Computed values

## NbPtCu4 in F-43m, ε_biax = -0.8% in the (110) plane
MACE-MPA-0 (machine-learned potential) results
V/N: 12.9 Å^3/atom

## monoclinic zirconium(IV) molybdate in C2/c, uniaxial strain ∥ [010]: -0.8%
DFT (PBEsol) results
V/N: 12.9 Å^3/atom
experimental value: unstrained ZrMo2O8 (C2/c): volume = 13.00 Å³/atom (diffraction)

## Na2CdBr4 in Cmmm
r2SCAN meta-GGA results
V/N: 29.3 Å^3/atom

## In2GaSb3 in P3m1
r2SCAN meta-GGA results
V/N: 33.1 Å^3/atom

## Nb6C2ON3 in Cm, ε_biax = +1.2% in the (001) plane
SevenNet-l3i5 (machine-learned potential) results
V/N: 12.0 Å^3/atom

## TaZrMoS6 in P3m1
r²SCAN+D3(BJ) results
V/N: 19.7 Å^3/atom

## PbZn3O4 in P-4m2
DFT (PBEsol) results
V/N: 13.7 Å^3/atom

## LiIn5 in P4/mmm
r2SCAN meta-GGA results
V/N: 24.1 Å^3/atom

## Cd2OS in P3m1, 2 GPa
optPBE-vdW results
V/N: 20.9 Å^3/atom

## CaPt3Al2 in P6/mmm
r2SCAN meta-GGA results
V/N: 17.6 Å^3/atom

## SnPbGe4S2Te4 in Cm
PET-OMAD-S (machine-learned potential) results
V/N: 25.8 Å^3/atom

## ScHgGaAl in Pmmm
AM05 results
V/N: 18.0 Å^3/atom